First-principles data

LC-ωPBE+SOC gives AuBa₂P (R3m, #160) a volume of 37.6 Å^3/atom.
SevenNet-l3i5+D3(BJ) (machine-learned potential) gives scandium oxide fluoride (Pmmn, #59) a volume of 11.7 Å^3/atom. In experiments on ScOF (P21/c), the volume is 11.46 Å³/atom (diffraction).
HSE06+D3(BJ) gives Se (R-3m) (at 4 GPa) a volume of 21.9 Å^3/atom. Experiment gives Se (P21/c) at ambient pressure a volume of 29.25 Å³/atom (150 K, diffraction).
WC predicts that PbGeAs2 (I-42d) has a volume of 26.1 Å^3/atom.